Boltzmann equation in r²SCAN, with Pd's mass set to 24.3 gives PdMgF6 (space group R-3, No. 148) (temperature: 300, mass of: Pd, mass: 24.3) a share of κ_lat due to interband phonon tunnelling at 300 K (r2SCAN, Boltzmann equation, mass substitution on one element) of 3.90 %, a r2SCAN BTE 4ph share of heat-carrying phonon scattering at T = 300 K with mass substitution on one element of 8.7 %, a phonon MFP at 50% κL accumulation at 300 K from the r2SCAN BTE with the atomic mass of one element modified of 33.9 nm, an a-axis lattice thermal conductivity κ_lat at 300 K with mass substitution on one element (r2SCAN, phonon BTE) of 8.10 W m-1 K-1, a b-axis lattice thermal conductivity at 300 K (BTE, r2SCAN) with the atomic mass of one element changed of 8.10 W m-1 K-1 and a κph ∥ c (300 K, phonon BTE, DFT-r2SCAN, modified mass for one element) of 12.02 W m-1 K-1.
r2SCAN meta-GGA gives the (10-12) surface plane of Hf2YN3 (space group P-3m1, No. 164) a surface energy per unit area of 1.5 J m⁻².
r2SCAN meta-GGA predicts that PdNbTi2 (space group P4/mmm, No. 123) has a net magnetic moment μ of 0.0 μB per atom.
Meep, on r²SCAN with the gap of HSE06 gives antifluorite Mg2Si a wire-grid PER at 193 nm of 6.5 dB and a transmittance of the wire-grid polariser at a wavelength of 193 nm of 27 %.
Boltzmann equation in r²SCAN, with Ba's mass set to 40 gives BaSiN2 (space group Cmce) (temperature: 300, mass of: Ba, mass: 40.0) a share of κ_lat due to interband phonon tunnelling at 300 K (r2SCAN, Boltzmann equation, mass substitution on one element) of 4.00 %, a r2SCAN BTE 4ph share of heat-carrying phonon scattering at T = 300 K with mass substitution on one element of 6.0 %, a phonon MFP at 50% κL accumulation at 300 K from the r2SCAN BTE with the atomic mass of one element modified of 27.8 nm, an a-axis lattice thermal conductivity κ_lat at 300 K with mass substitution on one element (r2SCAN, phonon BTE) of 12.20 W m-1 K-1, a b-axis lattice thermal conductivity at 300 K (BTE, r2SCAN) with the atomic mass of one element changed of 5.61 W m-1 K-1 and a κph ∥ c (300 K, phonon BTE, DFT-r2SCAN, modified mass for one element) of 11.00 W m-1 K-1.
DD-r²SCANH with spin-orbit coupling predicts that LuCu3S3 (space group R-3) has a calculated energy gap of 2.5 eV. Experiment gives LuCu3S3 (trigonal, P-3) a band gap of 1.5 eV (thermal gap from conductivity).
r2SCAN meta-GGA predicts that the (104) surface plane of Al2Cu5Pd (space group P4/mmm, No. 123) has a surface energy per unit area of 1.5 J m⁻².
r2SCAN meta-GGA predicts that the (10-2) surface plane of Cu3CoY4 (space group Pm, No. 6) has a surface energy per unit area of 1.2 J m⁻².
MPB, on r²SCAN with the gap of G₀W₀@r²SCAN gives double perovskite WMgSr2O6 (space group I4/m, No. 87) (gap: G0W0, wavelength: 532, height: 106) a min. pitch of two adjacent waveguides operating at 532 nm of 949 nm.
HSE06 hybrid DFT gives Ta2Ca4O9 (space group P-3c1, No. 165) an εs of 13. Experiment gives Ta2Ca4O9 (phase not stated) a static permittivity of 22 (ceramic, at microwave frequency).
r²SCAN+rVV10 predicts that Cu(NH3)Cl (space group I213) has a volumetric mass density of 2.74 g/cm3, an E_hull (compound itself excluded from the hull) of 49 meV/atom and a cohesive energy of 3.40 eV atom⁻¹.
HSE06 hybrid DFT predicts that 16H polytype of CdI2 (space group P63mc, No. 186) has a calculated direct gap Eg^dir of 3.36 eV. Measurements on CdI2 (4-layer polytype, P-3m1) find a smallest direct gap of 3.6 eV (film, 150 nm, 295 K, optical absorption).
r2SCAN meta-GGA predicts that the (101) surface plane of NiTmGe (space group Pnma, No. 62) (NM calculation) has a surface energy per unit area of 1.3 J m⁻².
isotropic Eliashberg theory in r²SCAN gives ZrCa2N2 (space group P-3m1, No. 164) an isotropic Migdal–Eliashberg critical temperature of 0.0 K.
r2SCAN meta-GGA gives Pb3Ba (space group R-3m, No. 166) a mean atomic volume of 34 Å^3/atom.
r²SCAN, from the optical spectrum predicts that ZnPt5Mn2 (space group Pbam, No. 55) has an intraband plasma frequency of 3.92 eV.
r2SCAN meta-GGA predicts that CaInO4B (space group Pnma, No. 62) has a calculated energy gap of 3.6 eV.
r²SCAN+rVV10 gives VTaO5 (space group Pnma, No. 62) a compression modulus of 118 GPa.
HSE06 hybrid DFT gives MgGa2SiN4 (space group Pmn21) a mean atomic volume of 11 Å^3/atom.
HSE06 hybrid DFT gives MgZnS2 (space group P-4m2) a net magnetic moment μ of 0.0 μB per atom.
r²SCANh gives chalcopyrite MgGeP2 a heat of formation of -0.4 eV atom⁻¹.
HSE06 hybrid DFT predicts that Ga2Sr3O6 (space group R-3, No. 148) has a calculated energy gap of 4.4 eV.
r²SCAN+rVV10 predicts that Li2ZrTeO6 (space group R3) has a compression modulus of 137 GPa.
r2SCAN meta-GGA gives ZnHgMg2Se4 (space group I-42m, No. 121) a heat of formation of -1.0 eV atom⁻¹.